{"compound": "tetragonal barium metatitanate", "system": "(100) plane strained biaxially by +0.5%", "method": "MACE-MPA-0 (machine-learned potential)", "volume [A^3/atom]": 14, "expt.": "unstrained BaTiO3 (P4mm): volume = 12.85 Å³/atom (diffraction)"}
{"compound": "InAl2B2N5", "space_group": "R3m", "method": "r2SCAN", "volume [A^3/atom]": 10}
{"compound": "As4 Ge3", "space_group": "#215", "method": "LDA", "volume [A^3/atom]": 23}
{"compound": "Fe8 Lu2 Si1", "space_group": "#38", "method": "PBE", "volume [A^3/atom]": 14}
{"compound": "BaZnOSe", "space_group": "Pm", "system": "-1.5% biaxial strain in the (001) plane", "method": "PBE", "volume [A^3/atom]": 23}
{"compound": "diphosphorus triselenide (P2Se3)", "space_group": "#14", "method": "PBE+D3(BJ)", "volume [A^3/atom]": 25}
{"compound": "InGaN2", "space_group": "P3m1", "system": "+1% uniaxial strain along [11-20]", "method": "GFN1-xTB (tight binding)", "volume [A^3/atom]": 15}
{"compound": "indium metal (In)", "space_group": "#221", "method": "PBEsol", "volume [A^3/atom]": 28, "expt.": "In (I4/mmm): volume = 25.49 Å³/atom (diffraction)"}
{"compound": "Ge1 O8 Si3", "space_group": "#81", "system": "(001) plane strained biaxially by +1%", "method": "rigid-ion Morse (force field)", "remark": "doubtful", "volume [A^3/atom]": 18}
{"compound": "delta-AuSn", "space_group": "#194", "method": "PET-OMat-S (machine-learned potential)", "volume [A^3/atom]": 24, "expt.": "volume = 22.35 Å³/atom (diffraction)"}
{"compound": "Au1 Ni1 Sn8", "space_group": "#21", "system": "(100) plane strained biaxially by +1.2%", "method": "SevenNet-l3i5 (machine-learned potential)", "volume [A^3/atom]": 25}
{"compound": "antifluorite Li2Se", "space_group": "Fm-3m", "method": "r2SCAN+D3(BJ)", "volume [A^3/atom]": 18, "expt.": "volume = 18.05 Å³/atom (diffraction)"}
{"compound": "As2 Mg1 Sn1", "space_group": "#160", "method": "PBEsol", "volume [A^3/atom]": 28}
{"compound": "Al1 Ga1 In2 P4", "space_group": "#82", "method": "GFN1-xTB (tight binding)", "volume [A^3/atom]": 24}
{"compound": "cubic strontium zirconium trioxide", "system": "pressurized to 2.5 GPa", "method": "PBEsol", "volume [A^3/atom]": 14, "expt.": "SrZrO3 (Pnma) at ambient pressure: volume = 13.79 Å³/atom (diffraction)"}
{"compound": "strontium titanium trioxide (SrTiO3)", "space_group": "#160", "method": "PBEsol", "volume [A^3/atom]": 12, "expt.": "SrTiO3 (Pm-3m): volume = 11.91 Å³/atom (diffraction)"}